Computed values

- rubidium lithium selenide (RbLiSe) (space group P4/nmm, no. 129): r2SCAN meta-GGA average volume per atom 26.6 Å³ per atom
- rubidium zinc titanium oxide (Rb₂ZnTiO₄) (space group C222₁, no. 20): r2SCAN meta-GGA average volume per atom 17.6 Å³ per atom
- cesium potassium mercury sulfide (Cs₂K₄HgS₃) (space group R3m, no. 160): r2SCAN+rVV10 average volume per atom 38.1 Å³ per atom
- intermetallic Cs₅AuBi₂ (space group R3̄m, no. 166): r2SCAN+rVV10 average volume per atom 46.0 Å³ per atom
- Na₂H(OH) (space group P2₁/m, no. 11): r2SCAN+rVV10 average volume per atom 11.5 Å³ per atom
- strontium zinc fluoride (SrZnF₄) (space group Cmc2₁, no. 36): r2SCAN meta-GGA average volume per atom 13.7 Å³ per atom; vs lab value: SrZnF4 (I41/a): volume 14.42 Å³/atom (diffraction)
- strontium bismuth oxide (Sr₄Bi₂O) (space group I4mm, no. 107): r2SCAN+rVV10 average volume per atom 31.2 Å³ per atom
- AgTiO(BO₃) (space group P6̄, no. 174): r2SCAN meta-GGA average volume per atom 11.8 Å³ per atom
- barium strontium tantalum oxide (BaSrTa₂O₇) (space group Immm, no. 71): r2SCAN+rVV10 average volume per atom 14.3 Å³ per atom; vs lab value: volume 14.35 Å³/atom (diffraction)
- cesium platinum selenide (Cs₂PtSe₂) (space group Immm, no. 71): r2SCAN+rVV10 average volume per atom 31.5 Å³ per atom
- molybdenum nickel boride (MoNi₂B) (space group Pnma, no. 62): r2SCAN meta-GGA average volume per atom 10.3 Å³ per atom
- Na2Mg3Cl8 (space group R-3m): r2SCAN meta-GGA average volume per atom 23.4 Å³ per atom
- calcium manganese zinc phosphide (CaMnZnP₂) (space group P2/m, no. 10): r2SCAN meta-GGA average volume per atom 19.2 Å³ per atom
- HfZrOCl₂ (space group P3m1, no. 156): r2SCAN+rVV10 average volume per atom 17.8 Å³ per atom
- K₂Li₂SiSe₄ (space group Ibam, no. 72): r2SCAN meta-GGA average volume per atom 25.5 Å³ per atom
- TiGa2 (space group Cmcm): r2SCAN meta-GGA average volume per atom 15.8 Å³ per atom
- Sillén X1 phase BaBiO₂Br: r2SCAN+rVV10 average volume per atom 22.7 Å³ per atom
- ThB2C2 (space group P4/mbm): r2SCAN meta-GGA average volume per atom 11.1 Å³ per atom
- barium sulfide (BaS₃) (space group P4̄2₁m, no. 113): r2SCAN meta-GGA average volume per atom 25.2 Å³ per atom; vs lab value: BaS3 (P21212): volume 24.16 Å³/atom (diffraction)
- RbOH (space group Cmc2₁, no. 36): r2SCAN meta-GGA average volume per atom 15.8 Å³ per atom
- half-Heusler MgCuBi (space group F4̄3m, no. 216): r2SCAN+rVV10 average volume per atom 21.1 Å³ per atom
- Li₄(CN₂)S (space group P4/mmm, no. 123): r2SCAN+rVV10 average volume per atom 13.1 Å³ per atom
- TlLaS2 (space group R-3m): r2SCAN+rVV10 average volume per atom 28.8 Å³ per atom
- sodium lead sulfide (NaPb₇S₈) (space group P4/mmm, no. 123): r2SCAN meta-GGA average volume per atom 25.7 Å³ per atom